Al$_{3}$P$_{2}$As [I$\bar{4}$m2] / GFN1-xTB (tight binding) / volume 21.5 Å³/atom
H$_{2}$MnO$_{2}$ [C2/m], +2% [100] uniaxial strain / rev-vdW-DF2 / net moment 0.00 μB/atom
Hg (elemental mercury) [P6/mmm] / LDA / volume 22.8 Å³/atom; vs observed: Hg (P21/c): volume = 45.13 Å³/atom (diffraction)
Pb$_{3}$GeSn$_{2}$ [P3m1] / GGA-PBEsol / density of states within about 0.2 eV of the Fermi level 0.215 states/eV per atom
Rh$_{2}$AgCu$_{3}$ [Pm] / r²SCAN / density of states within about 0.2 eV of the Fermi level 0.756 states/eV per atom
rocksalt zinc telluride / r²SCAN (remark: without LO-TO splitting) / top optical phonon 55 cm-1; vs observed: ZnTe (zinc blende, F-43m): highest zone-centre phonon = 177 cm⁻¹ (single crystal, 300 K, off-resonance Raman)
Zn4PTe2Br [Pmm2] / GGA-PBEsol / mean electron mass 0.11 m_e
Hg$_{7}$S$_{2}$Se$_{5}$ [R3m] / Stillinger-Weber (force field) / lowest optical phonon at the zone centre (negative if imaginary) 19.79 cm⁻¹
Si [I4/mmm] / GGA-PBE / density of states within about 0.2 eV of the Fermi level 0.400 states/eV per atom / mean Fermi velocity 17.58 10⁵ m/s / energy relative to the β-tin structure 191.4 meV/atom
CaPbHfTiO$_{6}$ [P$\bar{4}$2c] / SCAN (remark: doubtful) / mean electron mass 1.37 m_e
Ga$_{8}$SnGeO$_{16}$ [P$\bar{1}$], -1% equibiaxial strain in (010) / MACE-MPA-0+D3(BJ) (machine-learned potential) / energy relative to the unstrained cell 1.893 meV/atom / mean in-plane stress, positive in tension -2.659 GPa
Bi$_{2}$Sb$_{2}$S$_{3}$Te$_{3}$ [R3m] / rev-vdW-DF2 / calculated band gap 0.42 eV
PdAuAg$_{6}$ [P4/mmm], -2.4% (001) biaxial strain, out-of-plane dimension fixed / WC / density of states within about 0.2 eV of the Fermi level 0.219 states/eV per atom
CoNiBr4, sheet / HSE / largest spin moment on one atom 2.611 μB
ScAl3N4 [Pm-3m], at 4 GPa / r²SCAN / static permittivity 31.4; vs observed: Al0.75Sc0.25N (wurtzite, P63mc): static permittivity = 12.5 (film, along c, impedance spectroscopy)
ordered Si$_{0.25}$Ge$_{0.75}$ [P3m1] / GGA-PBE / volume 23.1 Å³/atom